Q: What does r²SCAN give for V5Ru2Fe(100) surface (I4/mmm, no. 139) (thickness t = 8.3 Å)?
A: The surface energy is 2.99 J/m².

Task: estimate the HSE06 result for Cd2HgSSe2(010) surface (Cmc2_1, no. 36) (thickness t = 11.0 Å).
Answer: ionization potential 6.18 eV

Task: estimate the SG4 result for Pd4AgAu3Zn2 (Amm2, no. 38).
Answer: formation energy -0.31 eV per atom

Task: estimate the HSE12s result for a sheet of ZrSnSe4 (Cmc21) (2 layers).
Answer: ionization potential 5.31 eV

Q: What does HSE12s+SOC give for KTlSe2(100) surface (I4/mcm, no. 140) (thickness t = 12.0 Å)?
A: The calculated band gap is 2.17 eV.

Task: estimate the HSE06 result for SnZrO3 (R-3, no. 148).
Answer: calculated band gap 2.92 eV

Task: estimate the r²SCAN result for silicon on the phosphorus site (4-fold site) in RbZn4P3 (R-3m, no. 166) (site fraction 1/12) (remark: doubtful: the moment doesn't fit the electron count, so bands are partly filled on this k-mesh).
Answer: net spin moment of the cell 0.556 μB and largest spin moment on one atom 0.107 μB

Q: What does MS1 give for Fe substituting for Pb in alpha-PbO2 (Pbcn) (6.25% Fe) (remark: doubtful: the moment doesn't fit the electron count, so bands are partly filled on this k-mesh)?
A: The net spin moment of the cell is 2.973 μB and the largest spin moment on one atom is 2.136 μB.

Q: What does LDA give for Te substituting for Si (site 1 of 3) in 6H-SiC (P63mc) (1 in 24) (remark: doubtful: it includes the strain energy of another functional's geometry)?
A: The substitution energy is 7.16 eV.

Q: What does GGA-PBEsol give for selenium on the oxygen site in Ra2YOsO6 (Fm-3m, no. 225) (site fraction 1/18) (remark: not the ground state)?
A: The substitution energy is 4.66 eV.

Q: What does SG4 give for Ga4NbVP2O16 (I-4, no. 82)?
A: The volume is 18.0 Å³ per atom.

Task: estimate the DD-RSH-CAM result for zinc on the cadmium site (site 1 of 2) in CdTiO3 (Pmc2_1, no. 26) (site fraction 1/8).
Answer: calculated widest gap near the Fermi level 4.893 eV and calculated gap between filled and empty levels 4.893 eV
Experiment gives undoped CdTiO3 (Pnma) a band gap of 2.8 eV (powder, diffuse reflectance).

Task: estimate the r²SCAN result for a (010)-oriented slab of TiSiO4 (around 9 Å in thickness, indices relative to the ordered structure's axes, outermost O exchanged for S).
Answer: ionization potential 6.78 eV

Q: What does HSE06 give for cubic spinel ZnGa2O4 (remark: doubtful: it includes the strain energy of another functional's geometry)?
A: The formation energy is -1.92 eV per atom.

Q: What does HSE06 give for Co(0001) surface (P6/mmm, no. 191) (thickness t = 10.4 Å) (remark: doubtful: it includes the strain energy of another functional's geometry)?
A: The surface energy is 1.14 J/m².
Experiment gives Co (Fm-3m) a mean surface energy of 1.95 J/m² (solid-vapour, near melting point).

Task: estimate the HSEsol result for a neutral vacancy on the aluminum sublattice (next to 2 Cu and 6 Ru) in NbRu4CuAl4 (Amm2, no. 38) (cell size N_atoms = 40).
Answer: density of states within about 0.4 eV of the Fermi level 0.218 states/eV per atom